DFT results

| crystal | symmetry | system | functional | remark | result | observed |
|---|---|---|---|---|---|---|
| WCu | #194 | using the NbCu cell parameters | r²SCAN | - | N(E) within ~0.2 eV of EF 1.262 states/eV per atom; average electron speed at the Fermi level 2.579 10⁵ m/s; direction-averaged Drude plasma frequency 4.383 eV; intraband plasma energy for polarisation parallel to the basal plane 4.324 eV; c-axis Drude plasma frequency 4.498 eV; ρ × λ (directional average) 8.441 10⁻¹⁶ Ω m² | - |
| MgCd2Zn3Se6 | #156 | using the MgCd2Zn3S6 cell parameters | PBEsol | without LO-TO splitting | ω_max(Γ) 380 1/cm | - |
| BaPt4Ga | #216 | - | optB86b-vdW | - | E_f -0.51 eV/atom | - |
| Rh3Cu2In | P4/mmm | on the lattice of Rh3Zn2In | HSE06 | - | net magnetic moment μ 0.35 μ_B/atom | - |
| Cu2GeTe3 (copper germanium telluride) | #44 | biaxially strained by +2% in the (010) plane, cell otherwise fixed | HSE06 | - | N(E) within ~0.2 eV of EF 0.077 states/eV per atom; strain energy 8.011 meV/atom; mean in-plane stress (negative in compression) 2.248 GPa | - |
| AuPS2 | #6 | -1% biaxial strain parallel to (100) | rev-vdW-DF2 | without LO-TO splitting | ω_max(Γ) 567 1/cm | - |
| Ti4AlGe | #97 | - | HSE06 | - | E_f -0.44 eV/atom | - |
| LaZnAsO | #166 | - | HISS | - | theoretical direct band gap 1.990 eV | LaZnAsO (tetragonal ZrCuSiAs-type, P4/nmm): band gap 1.5 eV (quoted from earlier work) |
| CsPSO2 | #71 | - | r2SCAN+D3(BJ) | doubtful: it includes the strain energy of another functional's geometry | mixing enthalpy with respect to Immm CsPS3 and Immm CsPO3 83.42 meV/atom | - |
| Sr2NiAgSi6 | Amm2 | - | HSE06 | - | polycrystalline longitudinal elastic wave velocity vl 5.623 km/s; transverse wave speed cT in a polycrystalline solid 3.193 km/s; Debye characteristic temperature from elastic data 400.7 K | - |
| Pd7Sb | #225 | - | r2SCAN+SOC | - | mean atomic volume 15.5 A^3/atom | - |
| Hf2GeN | #194 | +1.2% biaxial strain parallel to (0001) | r²SCAN | - | frequency of the lowest Γ-point optical mode (negative values denote imaginary frequencies) 65.14 1/cm | - |
| MgCdSSe | #156 | under 2 GPa pressure | r²SCAN | without LO-TO splitting | ω_max(Γ) 330 1/cm | - |
| AuGeAs2 | C2/m | at 5 GPa | r²SCAN | - | mean atomic volume 19.0 A^3/atom | - |
| TiPtAg | #129 | - | MACE-MPA-0 (machine-learned potential) | - | frequency of the lowest Γ-point optical mode (negative values denote imaginary frequencies) 76.04 1/cm | - |
| Sr2CuZnO4 | #123 | biaxially strained by +2% in the (001) plane, cell otherwise fixed | PBEsol | without LO-TO splitting | ω_max(Γ) 741 1/cm | - |